DFT results

Calculations on anticotunnite Li₂O (+1.5% equibiaxial strain in (100)) with HSE06 yield a volume of 8 Å³/atom. Experimentally, unstrained Li2O (Fm-3m) has a volume of 8.18 Å³/atom (diffraction). Calculations on the W-Mo compound W₃Mo₅ [Imm2] with PET-OMAD-S (machine-learned potential) (remark: without LO-TO splitting) yield a highest zone-center phonon frequency of 254 cm-1. Calculations on strontium copper cadmium germanide (Sr₂Cu₂CdGe₃) [Amm2] with HISS yield a density of states within about 0.2 eV of the Fermi level of 0.343 states/eV per atom. With PBEsol, we obtain for the Pd-Ni-In-Sn compound PdNiInSn [P4mm] (uniaxial [001] strain of -1.2%) a calculated band gap of 0.0 eV. Calculations on titanium cobalt boride (TiCo₃B₂) [P6/mmm] with r2SCAN yield a volume of 10 Å³/atom. Calculations on titanium niobium molybdenum sulfide (Ti₂NbMoS₈) [Pmm2] (uniaxial [100] strain of +2%) with mBEEF yield a density of states within about 0.4 eV of the Fermi level of 0.342 states/eV per atom. Calculations on rubidium gold sulfide (RbAuS₂) [Cmcm] with PBEsol yield a hole mass (harmonic mean over directions) of 1.116 m_e. Calculations on potassium zirconium fluoride (K₂ZrF₆) [P6̄2m] with r2SCAN yield a formation energy of -3.7 eV/atom.